DFT results

Q: What does r²SCAN give for Pb5MgTi2Nb2O15 (Cm)?
A: The calculated minimum vertical band gap in the presence of SOC is 2.84 eV.

Task: estimate the r²SCAN result for AgInHfS3 (Cmcm).
Answer: calculated minimum vertical band gap in the presence of SOC 1.03 eV

Q: What does r²SCAN give for CdReO4Cl (C2/m)?
A: The calculated minimum vertical band gap in the presence of SOC is 3.44 eV.

Q: What does r2SCAN+rVV10 give for Bi3AlS6 (Cmc21)?
A: The calculated minimum vertical band gap in the presence of SOC is 1.34 eV.

Q: What does r²SCAN give for ThZnPN (R-3m)?
A: The calculated minimum vertical band gap in the presence of SOC is 1.40 eV.

Task: estimate the r²SCAN result for LiTl2AlCl6 (Fm-3m).
Answer: calculated minimum vertical band gap in the presence of SOC 4.38 eV

Task: estimate the r²SCAN result for LaTa2O5N (P21).
Answer: calculated minimum vertical band gap in the presence of SOC 2.92 eV

Experimentally, NaSb3F10 (P63) has a band gap of 5.0 eV.
Task: estimate the r²SCAN result for NaSb3F10 (P63).
Answer: calculated minimum vertical band gap in the presence of SOC 5.43 eV

Q: What does r2SCAN+rVV10 give for Sr8As5I (I-4)?
A: The calculated minimum vertical band gap in the presence of SOC is 1.82 eV.

Task: estimate the r2SCAN+rVV10 result for C16H10F8I2O3S (P-1).
Answer: calculated minimum vertical band gap in the presence of SOC 3.41 eV

Q: What does r²SCAN give for Pb2ZrTiO6 (Pm)?
A: The calculated minimum vertical band gap in the presence of SOC is 2.66 eV.

Task: estimate the r2SCAN+rVV10 result for TlS2Cl4 (P1).
Answer: calculated minimum vertical band gap in the presence of SOC 2.61 eV

Q: What does r2SCAN+rVV10 give for Rb4AuH3 (Pmmm)?
A: The calculated minimum vertical band gap in the presence of SOC is 2.07 eV.

Q: What does r²SCAN give for IrTlPbH6 (P3m1)?
A: The calculated minimum vertical band gap in the presence of SOC is 2.20 eV.

Task: estimate the r²SCAN result for LiYHf2N4 (Cmcm).
Answer: calculated minimum vertical band gap in the presence of SOC 0.90 eV

Q: What does r²SCAN give for Ba4Bi3F17 (P1)?
A: The calculated minimum vertical band gap in the presence of SOC is 4.58 eV.